DFT results

At the LDA level, ZrTe$_{2}$S$_{6}$ [C2/m, #12] (-3% biaxial strain in the (001) plane, other dimensions held) shows a calculated energy band gap of 0.67 eV. According to PBEsol, Ag3SiF7 [Cm] (+1.5% biaxial strain in the (100) plane) has a lowest Γ-point phonon frequency excluding acoustic modes (imaginary reported as negative) of 27.91 1/cm. According to SOGGA, SnPb3F4Br4 [Cm] (remark: doubtful: it includes the strain energy of another functional's geometry) has an enthalpy of mixing ΔH$_{mix}$ from the P21/m end members SnFBr and PbFBr of -1.690 meV per atom. According to MS1, Zn2HfO4 [Pbam] (remark: doubtful: it includes the strain energy of another functional's geometry) has a formation energy from the elements of -2.31 eV atom⁻¹. According to SOGGA, In$_{2}$GaAl$_{3}$As$_{6}$ [P3m1, #156] has an average volume per atom of 24.3 A^3/atom. According to r²SCAN, ZrAg$_{5}$O$_{3}$ [P31m, #157] (remark: without LO-TO splitting) has a highest optical phonon frequency at Γ of 682 1/cm. At the PET-OMat-S (machine-learned potential) level, KLiPdCl6 [P312] (-2.4% biaxial strain in the (11-20) plane) shows an elastic strain energy of 2.324 meV per atom and a mean in-plane stress σ$_{∥}$ (positive = tensile) of -0.573 GPa. According to LDA, MoNiAl$_{2}$ [Fm$\bar{3}$m, #225] (+2% biaxial strain in the (001) plane) (remark: without LO-TO splitting) has a highest optical phonon frequency at Γ of 331 1/cm. At the r²SCAN level, YAgCuSi$_{2}$ [I$\bar{4}$m2, #119] shows an electronic DOS in a window of about ±0.2 eV centered on the Fermi energy of 0.197 states/eV per atom, an isotropically averaged Drude plasma energy of 4.582 eV, an ab-plane unscreened plasma frequency of 4.713 eV, an intraband plasma frequency ω$_{p}$ (E ∥ c) of 4.307 eV, a direction-averaged ρλ of 20.05 10⁻¹⁶ Ω m² and a ρ$_{0λ}$ within the basal plane of 20.09 10⁻¹⁶ Ω m². According to r2SCAN+rVV10+SOC, MgPbF$_{6}$ [Fm$\bar{3}$m, #225] has an average volume per atom of 16.3 A^3/atom. Measurements on MgPbF6 (R-3) find a volume of 13.88 Å³/atom (diffraction). According to DD-r2SCANH, ordered Al$_{0.5}$In$_{0.5}$GaO$_{3}$ [Cm, #8] has a calculated energy band gap of 5.39 eV. According to rev-vdW-DF2, Zr$_{4}$NiPd [P4/mmm, #123] (remark: doubtful: it includes the strain energy of another functional's geometry) has a formation energy from the elements of -0.39 eV atom⁻¹. According to PET-MAD-S 1.6 (machine-learned potential), TiVTa$_{6}$ [P4/mmm, #123] (remark: without LO-TO splitting) has a highest optical phonon frequency at Γ of 234 1/cm. At the r²SCAN level, Al$_{6}$P$_{3}$AsSb$_{2}$ [P3m1, #156] shows an electron band mass of 0.36 m_0. According to HISS, L12 Ag$_{3}$In (+0.5% uniaxial strain along [111]) has an electronic DOS in a window of about ±0.2 eV centered on the Fermi energy of 0.234 states/eV per atom and an avg. Fermi velocity v$_{F}$ of 14.91 10⁵ m/s. According to HISS+SOC, ordered Mg$_{0.5}$Zn$_{0.5}$S$_{0.25}$Se$_{0.75}$ [R3m, #160] (on the lattice of Cd2Zn2SSe3) has a calculated energy band gap of 2.85 eV.